Computed values

According to GGA-PBE, tetragonal LaIr2B2C [I4/mmm] has a net magnetic moment μ of 0.00 μB/atom.

According to r2SCAN+rVV10, orthorhombic titanium nitride fluoride [Imma] has a net magnetic moment μ of 0.00 μB/atom.

At the r2SCAN meta-GGA level, La4AsP2 [I-42d] shows a net magnetic moment μ of 0.00 μB/atom.

At the r2SCAN+U level, tetragonal RaVN2F4 [I-4m2] shows a net magnetic moment μ of 0.00 μB/atom.

At the HSEsol level, double perovskite cesium silver indium bromide [Fm-3m] shows a net magnetic moment μ of 0.00 μB/atom.

According to r2SCAN meta-GGA, trigonal Rb2AgRuBr6 (rubidium silver ruthenium bromide) [P-3m1] has a net magnetic moment μ of 0.00 μB/atom.

At the r2SCAN meta-GGA level, hexagonal LuCo5 intermetallic [P6/mmm] shows a net magnetic moment μ of 1.34 μB/atom.

At the r2SCAN+rVV10 level, RbAuHfTe3 [P-1] shows a net magnetic moment μ of 0.00 μB/atom.

At the r2SCAN+rVV10 level, monoclinic Ta3SiTe6 [Pc] shows a net magnetic moment μ of 0.00 μB/atom.

At the r2SCAN+U level, rhombohedral RuV(BO3)2 [R-3] shows a net magnetic moment μ of 0.10 μB/atom.

At the GGA-PBEsol level, orthorhombic rubidium tantalate [Amm2] shows a net magnetic moment μ of 0.00 μB/atom.

At the r2SCAN+rVV10 level, tetragonal BaNiN (barium nickel nitride) [P4_2/mmc] shows a net magnetic moment μ of 0.00 μB/atom.

At the r2SCAN+rVV10 level, cubic Rb2NiPtCl6 (rubidium nickel platinum chloride) [Fm-3m] shows a net magnetic moment μ of 0.00 μB/atom.

At the r2SCAN+rVV10 level, rhombohedral potassium calcium chloride [R-3] shows a net magnetic moment μ of 0.00 μB/atom.

According to r2SCAN meta-GGA, triclinic RaAgF6 (radium silver fluoride) [P-1] has a net magnetic moment μ of 0.00 μB/atom.

According to r2SCAN+rVV10, tetragonal Cs2KAuO2 (cesium potassium gold oxide) [P4_2/mnm] has a net magnetic moment μ of 0.00 μB/atom.

According to r2SCAN meta-GGA, Tl4BaSBr4 [I4/m] has a net magnetic moment μ of 0.00 μB/atom.

At the GGA-PBE level, tetragonal UCo2Be2 intermetallic [I4/mmm] shows a net magnetic moment μ of 0.30 μB/atom.

At the r2SCAN meta-GGA level, tetragonal Sc2PdSi2 (scandium palladium silicide) [P4/mbm] shows a net magnetic moment μ of 0.00 μB/atom.

At the r2SCAN meta-GGA level, trigonal EuZn2As2 (europium zinc arsenide) [P-3m1] (remark: the magnetic order is undecided) shows a net magnetic moment μ of 1.40 μB/atom. Measurements on it find a saturation moment per atom of 1.4 μB (trigonal, single crystal, 2 K, VSM magnetization).

At the r2SCAN meta-GGA level, NaLuTaReO8 [I-4] shows a net magnetic moment μ of 0.00 μB/atom.

At the r2SCAN meta-GGA level, orthorhombic ordered HgGe0.5Si0.5O3 [Pmn2_1] shows a net magnetic moment μ of 0.00 μB/atom.

According to r2SCAN+rVV10, VSCl [P-3m1] (remark: the magnetic order is undecided) has a net magnetic moment μ of 0.67 μB/atom.

According to r2SCAN meta-GGA, cubic Sc2OsTl intermetallic [Fm-3m] has a net magnetic moment μ of 0.00 μB/atom.

At the r2SCAN+rVV10 level, monoclinic K2CuTaS4 (potassium copper tantalum sulfide) [C2] shows a net magnetic moment μ of 0.00 μB/atom.

At the r2SCAN meta-GGA level, orthorhombic CsCuCl2 (cesium copper chloride) [Cmcm] shows a net magnetic moment μ of 0.00 μB/atom.

At the r2SCAN meta-GGA level, olivine-type Ca2SnS4 shows a net magnetic moment μ of 0.00 μB/atom.

According to GGA-PBE, trigonal La2PtI2 (lanthanum platinum iodide) [P-3m1] has a net magnetic moment μ of 0.00 μB/atom.

According to HSE06 hybrid DFT, orthorhombic KH2AsO2 [Imm2] has a net magnetic moment μ of 0.00 μB/atom.

According to HSE06 hybrid DFT, Na2GeVO5 [P4/nmm] has a net magnetic moment μ of 0.00 μB/atom.

At the r2SCAN+U level, Co7O8 [I-4m2] shows a net magnetic moment μ of 0.00 μB/atom.

According to HSE06+D3, rhombohedral BaPb2I6 (barium lead iodide) [R-3m] has a net magnetic moment μ of 0.00 μB/atom.